Calculated properties

Within MACE-MPA-0 (machine-learned potential), hexagonal Zr<sub>5</sub>Hf<sub>3</sub>N<sub>8</sub> (#187) (P-6m2 order with 38% unlike pairs) is found to have an energy of formation of -1.73 eV per atom.
tetragonal hafnium germanate (#119) was studied in r²SCAN, where its hole mass (harmonic mean over directions) equals 3.402 m_e.
tetragonal NbHfPb<sub>2</sub>O<sub>6</sub> (#123) (+2.4% biaxial strain in the (110) plane) was studied in MACE-MPA-0 (machine-learned potential), where its energy relative to the unstrained cell equals 11.41 meV/atom and its mean in-plane stress, positive in tension equals 5.325 GPa.
Within RPBE, hexagonal Pd2Ge (P-62m) is found to have a computed band gap of 0.00 eV.
rhombohedral Bi<sub>2</sub>CuLiS<sub>6</sub> (#146) (-1.2% biaxial strain in the (0001) plane) was studied in MACE-MPA-0 (machine-learned potential), where its energy relative to the unstrained cell equals 1.548 meV/atom and its mean in-plane stress, positive in tension equals -0.972 GPa.
tetragonal TiScN<sub>2</sub> (#123) (P4/mmm order with 67% unlike pairs) was studied in GGA-PBE, where its volume equals 10.4 Å³ per atom.
As measured, unstrained Au (Fm-3m) has a volume of 16.88 Å³/atom (293 K, diffraction). Within EAM (force field), face-centered cubic gold (-0.75% biaxial strain in the (001) plane) is found to have a volume of 16.9 Å³ per atom.
A sheet of BSb (+1% biaxial strain in its plane) was studied in r²SCAN, where its electron affinity equals 4.23 eV.